Computed values

| formula | space group | case | theory | result | experimental value |
|---|---|---|---|---|---|
| GeSi3 | Cmcm | - | r2SCAN meta-GGA | cell parameter a 7.765 Å; unit-cell parameter b 10.97 Å; cell parameter along the c axis 3.886 Å; calculated density 3.149 g cm⁻³; mean distance to the closest neighbouring atom 2.361 Å; shortest Si–X distance (X in the first shell) 2.350 Å | - |
| Zn4InGaO7 | P63/mmc | +1.2% biaxial strain in the (0001) plane | r2SCAN meta-GGA | cell parameter a 3.318 Å; cell parameter along the c axis 32.49 Å; calculated density 5.981 g cm⁻³; mean distance to the closest neighbouring atom 1.971 Å; shortest Zn–X distance (X in the first shell) 1.956 Å; longest Zn bond length in the first coordination shell 2.005 Å | unstrained Zn4InGaO7 ((1,4)-type, P63/mmc): a = 3.284, c = 32.89 Å |
| MgCd2S3 (magnesium cadmium sulfide) | P3m1 | -3% (0001) biaxial strain | r2SCAN meta-GGA | cell parameter a 3.995 Å; cell parameter along the c axis 20.57 Å; calculated density 4.034 g cm⁻³; mean distance to the closest neighbouring atom 2.481 Å; shortest S–X distance (X in the first shell) 2.441 Å; longest S bond length in the first coordination shell 2.530 Å | - |
| SrCu2O2 (strontium copper oxide) | I4_1/amd | - | r2SCAN meta-GGA | cell parameter a 5.459 Å; cell parameter along the c axis 9.795 Å; calculated density 5.614 g cm⁻³; mean distance to the closest neighbouring atom 1.956 Å; shortest Sr–X distance (X in the first shell) 2.450 Å; longest Sr bond length in the first coordination shell 2.729 Å | a = 5.48, c = 9.82 Å, density 5.51 g/cm³ (single crystal, direct density measurement) |
| 3R-molybdenum disulfide | R3m | +2% [0001] uniaxial strain | r²SCAN+D3(BJ) | cell parameter a 3.169 Å; cell parameter along the c axis 18.77 Å; calculated density 4.886 g cm⁻³; mean distance to the closest neighbouring atom 2.401 Å; shortest Mo–X distance (X in the first shell) 2.401 Å; longest Mo bond length in the first coordination shell 2.402 Å | unstrained MoS2 (3R, R3m): density 5.0098 g/cm³ (single crystal); unstrained MoS2 (rhombohedral, R3m): a = 3.16, c = 18.45 Å |
| LuMgNO | P4/mmm | +3% (110) biaxial strain | r2SCAN meta-GGA | cell parameter a 3.287 Å; cell parameter along the c axis 4.598 Å; calculated density 7.670 g cm⁻³; mean distance to the closest neighbouring atom 2.272 Å; shortest Mg–X distance (X in the first shell) 2.272 Å; longest Mg bond length in the first coordination shell 2.375 Å | - |
| KLiSnS2 (potassium lithium tin sulfide) | C2/m | under 4 GPa | HSE06 hybrid DFT | cell parameter a 14.20 Å; unit-cell parameter b 3.871 Å; cell parameter along the c axis 8.459 Å; calculated density 3.327 g cm⁻³; mean distance to the closest neighbouring atom 2.497 Å; shortest K–X distance (X in the first shell) 3.010 Å | - |
| thortveitite-type indium disilicate | - | - | HSE06 hybrid DFT | cell parameter a 6.635 Å; unit-cell parameter b 8.642 Å; cell parameter along the c axis 4.715 Å; calculated density 5.014 g cm⁻³; mean distance to the closest neighbouring atom 1.714 Å; interaxial angle β in the conventional cell 102.9 degrees | a = 6.626, b = 8.604, c = 4.707 Å (single crystal, 300 K, single-crystal X-ray diffraction, on the paper's own axes), density 5112 kg/m³, or 5.112 g/cm³ |
| spinel cadmium indate | Fd-3m | - | r2SCAN meta-GGA | cell parameter a 9.201 Å; calculated density 6.925 g cm⁻³; mean distance to the closest neighbouring atom 2.188 Å; mean separation ⟨d⟩ between cadmium and its 4 closest neighbors 2.201 Å | a = 9.167 Å (spinel), density 6.92 g/cm³ (spinel, powder) |
| Hf-Pd compound HfPd2 | Fmmm | - | r2SCAN meta-GGA | cell parameter a 4.816 Å; unit-cell parameter b 4.820 Å; cell parameter along the c axis 8.703 Å; calculated density 12.87 g cm⁻³; mean distance to the closest neighbouring atom 2.787 Å; mean separation ⟨d⟩ between hafnium and its 10 closest neighbors 2.820 Å | - |
| MoBr6 (molybdenum bromide) | R-3 | - | r²SCAN+rVV10 | cell parameter a 6.327 Å; cell parameter along the c axis 17.29 Å; calculated density 4.782 g cm⁻³; mean distance to the closest neighbouring atom 2.464 Å; shortest Mo–X distance (X in the first shell) 2.464 Å; longest Mo bond length in the first coordination shell 2.464 Å | - |
| Ag2Ga2S3Te | C2 | -1.5% (001) biaxial strain | HSE06 hybrid DFT | cell parameter a 12.00 Å; unit-cell parameter b 5.748 Å; cell parameter along the c axis 6.132 Å; calculated density 5.122 g cm⁻³; mean distance to the closest neighbouring atom 2.395 Å; shortest Te–X distance (X in the first shell) 2.591 Å | - |
| W3MoS3Se5 | P3m1 | +2% biaxial strain in the (0001) plane | r²SCAN+D3(BJ) | cell parameter a 3.312 Å; cell parameter along the c axis 25.44 Å; calculated density 7.823 g cm⁻³; mean distance to the closest neighbouring atom 2.482 Å; shortest Se–X distance (X in the first shell) 2.526 Å; longest Se bond length in the first coordination shell 2.538 Å | - |
| In-Sc-Cu compound InScCu2 | Immm | - | r2SCAN meta-GGA | cell parameter a 4.498 Å; unit-cell parameter b 4.499 Å; cell parameter along the c axis 6.362 Å; calculated density 7.400 g cm⁻³; mean distance to the closest neighbouring atom 2.754 Å; mean separation ⟨d⟩ between indium and its 8 closest neighbors 2.755 Å | - |
| LiInP | P-3m1 | - | r2SCAN meta-GGA | cell parameter a 4.070 Å; cell parameter along the c axis 8.755 Å; calculated density 4.039 g cm⁻³; mean distance to the closest neighbouring atom 2.575 Å | - |
| Re3Si4 (rhenium silicide) | I4/mmm | under 16 GPa | r2SCAN meta-GGA | cell parameter a 3.003 Å; cell parameter along the c axis 19.15 Å; calculated density 12.90 g cm⁻³; mean distance to the closest neighbouring atom 2.483 Å; shortest Si–X distance (X in the first shell) 2.439 Å; longest Si bond length in the first coordination shell 3.003 Å | - |
| PbSnO3 (lead metastannate) | R-3 | under 6 GPa | r2SCAN meta-GGA | cell parameter a 5.426 Å; cell parameter along the c axis 17.68 Å; calculated density 8.264 g cm⁻³; mean distance to the closest neighbouring atom 2.094 Å; shortest Sn–X distance (X in the first shell) 2.047 Å; longest Sn bond length in the first coordination shell 2.068 Å | PbSnO3 (phase not stated) at ambient pressure: density 8.1 g/cm³ |
| geikielite (magnesium titanate) | R-3 | -2.4% [1-100] uniaxial strain | r2SCAN meta-GGA | cell parameter a 4.975 Å; cell parameter along the c axis 13.95 Å; calculated density 3.940 g cm⁻³; mean distance to the closest neighbouring atom 1.891 Å; shortest O–X distance (X in the first shell) 1.851 Å; longest O bond length in the first coordination shell 2.163 Å | unstrained MgTiO3 (geikielite, R-3): a = 5.086 Å; unstrained MgTiO3 (hexagonal, R-3): density 3.85 g/cm³ (298 K) |
| MgVO2 (magnesium vanadium oxide) | C2/m | - | HSE06 hybrid DFT | cell parameter a 5.099 Å; unit-cell parameter b 3.024 Å; cell parameter along the c axis 5.271 Å; calculated density 4.641 g cm⁻³; mean distance to the closest neighbouring atom 2.091 Å; interaxial angle β in the conventional cell 109.2 degrees | - |
| Ba2N2F | C2/c | -2% (001) biaxial strain | r2SCAN meta-GGA | cell parameter a 13.63 Å; unit-cell parameter b 4.097 Å; cell parameter along the c axis 7.125 Å; calculated density 5.537 g cm⁻³; mean distance to the closest neighbouring atom 2.070 Å; shortest N–X distance (X in the first shell) 1.281 Å | - |
| Na2HgSnSe4 | I-4 | - | DFT (PBEsol) | cell parameter a 6.732 Å; cell parameter along the c axis 10.74 Å; calculated density 4.649 g cm⁻³; mean distance to the closest neighbouring atom 2.640 Å; mean separation ⟨d⟩ between selenium and its 4 closest neighbors 2.740 Å | - |
| Sb2O3 (antimony trioxide) | P2_1/c | -2.4% (010) biaxial strain | rVV10 | cell parameter a 5.540 Å; unit-cell parameter b 8.881 Å; cell parameter along the c axis 7.404 Å; calculated density 5.835 g cm⁻³; mean distance to the closest neighbouring atom 2.050 Å; shortest O–X distance (X in the first shell) 2.037 Å | unstrained Sb2O3 (phase not stated): density 5.75 g/cm³ (specific gravity of pigment) |
| Nb-Mo-Ru compound Nb3MoRu2 | Cmmm | - | r2SCAN meta-GGA | cell parameter a 4.480 Å; unit-cell parameter b 13.48 Å; cell parameter along the c axis 3.187 Å; calculated density 9.954 g cm⁻³; mean distance to the closest neighbouring atom 2.736 Å | - |
| GaAlB2P4 | Pm | -1.6% (100) biaxial strain | HSE06 hybrid DFT | cell parameter a 6.112 Å; unit-cell parameter b 3.464 Å; cell parameter along the c axis 6.153 Å; calculated density 3.252 g cm⁻³; mean distance to the closest neighbouring atom 2.056 Å; shortest P–X distance (X in the first shell) 1.947 Å | - |